alpha-SnO [P4/nmm] / PBE+D3(BJ) / a: 3.838 angstrom / lattice parameter c: 4.747 angstrom / mass per unit volume: 6.397 g/cm³ / average nearest-neighbor distance ⟨dNN⟩: 2.243 angstrom / minimum first-shell distance around O: 2.243 angstrom / distance from O to its farthest first-shell neighbor: 2.243 angstrom; vs experiment: a = 3.802, c = 4.836 Å (tetragonal), density = 6.45 g/cm³ (tP4)
NiKPS4 [P42/mnm, no. 136], +3% biaxial strain in the (001) plane, other dimensions held / DFT-r2SCAN / average electron effective mass: 1.31 m_e
In5GaTe2Se4, sheet, -1.5% biaxial strain in its plane / PET-OMat-S (machine-learned potential) / elastic strain energy: 3.248 meV atom⁻¹ / mean in-plane 2D stress (positive = tensile): -0.956 N/m
TaNSe [P21/c] / DFT-PBEsol / mean atomic volume: 14.3 A^3/atom
rocksalt indium(III) arsenide / DFT-PBE / mean atomic volume: 23.8 A^3/atom; vs experiment: InAs (F-43m): volume = 27.79 Å³/atom (diffraction)
Ag3AsO4 [P-43n] / DFT-PBEsol / theoretical VBM–CBM gap: 0.00 eV; vs experiment: band gap = 1.6 eV (powder)
Li3Bi (lithium bismuthide) [P63/mmc, no. 194], +0.8% uniaxial strain along [11-20] / vdW-DF-C09 / mean atomic volume: 21.4 A^3/atom
periclase (magnesia) / PET-OMat-S (machine-learned potential) / bulk modulus: 153 GPa; vs experiment: bulk modulus = 163 GPa (periclase, adiabatic)